[AFQMC on the volume (with the RPA's size correction)] monoclinic yttrium indium nitride Y4InN5 (C2/m, #12): AFQMC equilibrium volume = 14.19 Å^3/atom, relative AFQMC correction to the equilibrium volume = -0.6 %, AFQMC bulk modulus = 171 GPa
[r2SCAN] orthorhombic strontium thorium hydride SrTh2H6(1 0 1) slab (Immm, #71): work function = 2.40 eV
[r2SCAN] orthorhombic silver aluminum oxide AgAl2O4 (Pnnm, #58): maximum atomic magnetic moment μ_max = 0.49 Bohr magnetons, net magnetization = 0.00 T, energy of the lowest non-ferromagnetic order relative to the ferromagnetic state = -22 meV per magnetic atom
[r2SCAN] hexagonal strontium rhodium selenide SrRh2Se4 (P-6, #174): net spin moment = 0.00 Bohr magnetons per atom
[r2SCANh] rhombohedral copper niobium oxide CuNbO3 (R3c, #161): calculated Eg^dir = 1.67 eV, ρ = 6.15 g/cm³ [experiment: CuNbO3 (C2/m): smallest direct gap 2.09 eV (powder, diffuse reflectance)]
[r2SCAN] orthorhombic ThCo2Tl intermetallic (Pmma, #51): maximum atomic magnetic moment μ_max = 1.77 Bohr magnetons, net magnetization = 0.00 T, magnitude of the spin polarisation P at the Fermi energy = 0.00 %, energy of the lowest non-ferromagnetic order relative to the ferromagnetic state = -16 meV per magnetic atom
[r2SCAN] monoclinic manganese iron germanide Mn3FeGe3 (Pm, #6): net spin moment = 1.69 Bohr magnetons per atom
[PBEsol] VPd5 (Cmmm): atomic volume = 14.2 Å^3/atom
[r2SCAN+U+rVV10] FeTiSnO6 (Cm): atomic volume = 12.4 Å^3/atom
[PBEsol] rhombohedral titanium manganese nitride Ti4Mn4N (R-3m, #166): formation energy per atom = -0.63 eV atom⁻¹
[r2SCAN] simple cubic Sn: net spin moment = 0.00 Bohr magnetons per atom
[r2SCAN] tetragonal MnPt4Ag intermetallic (P4/mmm, #123): atomic volume = 15.4 Å^3/atom
[HSE06] Na2V3O7 (C2/m): calculated band gap = 2.28 eV
[r2SCAN] orthorhombic scandium titanium niobium oxide ScTiNbO6 (Pmmn, #59), no spin: formation energy per atom = -3.31 eV atom⁻¹
[diffusion Monte Carlo on cohesion (with LDA's fixed nodes, against r2SCAN)] hexagonal cesium carbide Cs2C2 (P-62m, #189): cohesive energy correction ΔE_coh from diffusion quantum Monte Carlo = 0.09 eV atom⁻¹
[r2SCAN] monoclinic hafnium oxide Hf3O5 (P2_1/m, #11): ρ = 10.43 g/cm³, decomposition energy (negative if stable) = 64 meV per atom, E_coh = 7.67 eV atom⁻¹, electronic DOS g(EF) = 0.10 per eV per atom
[r2SCAN] monoclinic Mn2Al9 intermetallic (P2_1/c, #14): atomic volume = 14.8 Å^3/atom
[r2SCAN] orthorhombic iron nickel silicide FeNiSi(1 0 1) slab (Pnma, #62): specific surface energy = 2.06 J/m2
[r2SCAN+rVV10] orthorhombic Rb3SeS2 (Immm, #71): formation energy per atom = -1.08 eV atom⁻¹
[r2SCAN] rhombohedral V6SiN7 (R-3m, #166): calculated band gap = 0.00 eV
[AFQMC on cohesion (against r2SCAN)] tetragonal barium zirconium oxide BaZrO3 (I4/mcm, #140): AFQMC correction to the cohesive energy = 0.03 eV atom⁻¹
[r2SCAN+U] orthorhombic Ga2GeO5 (Pmmn, #59): calculated Eg^dir = 3.12 eV
[r2SCAN] monoclinic gallium tantalum oxide GaTa5O14 (P2/c, #13), no spin: atomic volume = 11.6 Å^3/atom
[r2SCAN] tetragonal calcium lanthanum telluride CaLa2Te4 (I-42d, #122): shear modulus = 24 GPa, E = 60 GPa
[r2SCAN+rVV10] tetragonal Y2O2Se(1 0 5) slab (I4/mmm, #139): specific surface energy = 1.11 J/m2
[HSE06] orthorhombic TiGe2N4 (Imma, #74): calculated band gap = 1.00 eV
[r2SCAN] orthorhombic SrTeF6 (Fdd2, #43): calculated Eg^dir = 6.06 eV
[r2SCAN+rVV10] triclinic TaO2(NO3) (P-1, #2): formation energy per atom = -1.64 eV atom⁻¹
[r2SCAN] orthorhombic Li4AsN3(0 0 1) slab (Ibca, #73): specific surface energy = 1.22 J/m2
[r2SCAN] CaMnTiN3 (Pmmn): ρ = 4.39 g/cm³, decomposition energy (negative if stable) = -6 meV per atom, E_coh = 5.36 eV atom⁻¹
[r2SCAN+rVV10] rhombohedral niobium ruthenium tin antimonide NbRu3SnSb3 (R3, #146): net spin moment = 0.00 Bohr magnetons per atom
[r2SCAN] SrAg2SnO4 (C2/c): calculated band gap = 1.39 eV